According to r2SCAN meta-GGA, Ba5(BO3)3F [Pnma, orthorhombic] has a formation energy of -3.10 eV per atom.

According to PET-OMat (a learned potential that was trained on PBE), at its own relaxed structure and not DFT's, ScAu2 [I4/mmm, tetragonal] has a formation energy of -0.84 eV per atom. Measurements on it find a formation enthalpy of -0.8644 eV/atom (high-temperature direct synthesis calorimetry).

According to HSE06 hybrid DFT, γ-CuBr [F-43m, cubic] has a formation energy of -0.51 eV per atom. Measurements on it find a formation enthalpy of -0.542 eV/atom (298 K).

At the r²SCAN+D3 level, CsCl-type ScIr shows a formation energy of -1.14 eV per atom. Measurements on it find a formation enthalpy of -179.4 kJ/mol, or -0.9297 eV/atom (powder, direct synthesis calorimetry).